Pt3PdSi2 in Amm2, #38, +2% biaxial strain in the (010) plane by DFT-LDA → density of states within about 0.4 eV of the Fermi level 0.191 states/eV per atom
AlSb in F-43m by DFT (PBE) → Poisson's ratio (Hill average) 0.255, Vickers hardness (empirical estimate) 4.388 GPa, longitudinal speed of sound in a polycrystal 4.640 km/s, transverse speed of sound in a polycrystal 2.661 km/s, elastic Debye temperature 282.9 K [expt.: Poisson's ratio = 0.268 (isotropic average of measured elastic constants), Knoop hardness = 4 GPa, longitudinal speed of sound = 4.91 km/s, transverse speed of sound = 2.84 km/s, Debye temperature = 292 K (zincblende, 300 K)]
CdHgS2 in P3m1, #156, -1.2% biaxial strain in the (10-10) plane by DFT (PBEsol) (remark: without LO-TO splitting) → highest zone-center phonon frequency 295 cm⁻¹
K2MgMnF6 in C2/m by PET-OMat-S+D3(BJ) (machine-learned potential) (remark: without LO-TO splitting) → highest zone-center phonon frequency 461 cm⁻¹
Cd3Hg2Te5 in R3m, #160 by MACE-MPA-0 (machine-learned potential) (remark: without LO-TO splitting) → highest zone-center phonon frequency 146 cm⁻¹
R-phase bismuth ferrite by HSE06 hybrid DFT (remark: not the ground state) → net magnetic moment 1.0 μB per atom [expt.: BiFeO3 (perovskite): saturation moment per atom = 0.01 μB (in a saturating field, 5 K, weak ferromagnetism of canted antiferromagnet, epitaxial film, SQUID magnetometry)]
LiGaVS4 in Imma, +2% biaxial strain in the (100) plane by DFT (PBEsol) → longest distance from S to its first shell of neighbours 2.549 Å, strain normal to the (100) plane -2.351 %
BST50 in P4/mmm, #123 by MACE-MPA-0 (machine-learned potential) → volume 13 Å³ per atom
η-Cu2In in P63/mmc by PW91 → density of states within about 0.2 eV of the Fermi level 0.219 states/eV per atom
PbFe2SnO6 in R3, #146, +6.75% shear strain between [1-100] and [11-20] by DFT (PBEsol) → net magnetic moment 0.0 μB per atom
Ge3Si3C in Cm, #8 by AM05 (remark: doubtful: it includes the strain energy of another functional's geometry) → formation energy 0.2 eV per atom
indium arsenate in P3_121, #152, on the lattice of GaAsO4 by DFT (PBEsol) → computed smallest direct gap 2.233 eV